Calculated properties

HSE06 hybrid DFT predicts that CsGeB3O7 (space group Pna21) has a calculated minimum direct energy gap of 6.62 eV. In the lab, CsGeB3O7 (Pna21) shows a band gap of 5.76 eV.

G0W0 from HSE06 gives Zn2P2S6 (space group C2/m) (based on the r²SCAN-rVV10 crystal structure) a calculated minimum direct energy gap of 4.13 eV.

CAM-B3LYP predicts that CsYHgSe3 (space group Cmcm) (based on the r²SCAN-rVV10 crystal structure) has a calculated minimum direct energy gap of 4.87 eV. Experiment gives CsYHgSe3 (Cmcm) a band gap of 2.54 eV (orthorhombic, single crystal, (001) face, measured on (001) crystal face).

AM05 gives NaClO3 (space group P213) a calculated minimum direct energy gap of 5.72 eV.

r2SCANh gives NaIn(TeO3)2 (space group Pbca) a calculated minimum direct energy gap of 4.31 eV.

an optimally tuned hybrid with spin-orbit coupling gives Cs2HgSn3S8 (space group P212121) (based on the r²SCAN-rVV10 crystal structure) a calculated minimum direct energy gap of 3.20 eV. As measured, it has a band gap of 2.72 eV (orthorhombic).

optB86b-vdW predicts that bixbyite Lu2O3 has a calculated minimum direct energy gap of 3.60 eV. In experiments on it, the band gap is 5.5 eV.

HSE06+D3 gives CuInTe2 (space group I-42d) a calculated minimum direct energy gap of 1.21 eV. As measured, CuInTe2 (I-42d) has a band gap of 1.06 eV.

B3LYP gives Sr4V2O4(Se2O5)(SeO3)4 (space group Fdd2) (using the r²SCAN-relaxed structure) a calculated minimum direct energy gap of 4.45 eV. In the lab, it shows a band gap of 2.66 eV (powder, UV-vis diffuse reflectance).

PBE+D3 predicts that hexagonal InGaO3 (space group P63/mmc) has a calculated minimum direct energy gap of 1.70 eV. Experimentally, InGaO3 (β-Ga2O3 type, C2/m) has a band gap of 3.3 eV (approximate).

HSE06+D3 gives magnesite (MgCO3) a calculated minimum direct energy gap of 7.78 eV.

r2SCAN0 predicts that diamond-cubic Ge (space group Fd-3m) has a calculated minimum direct energy gap of 1.70 eV.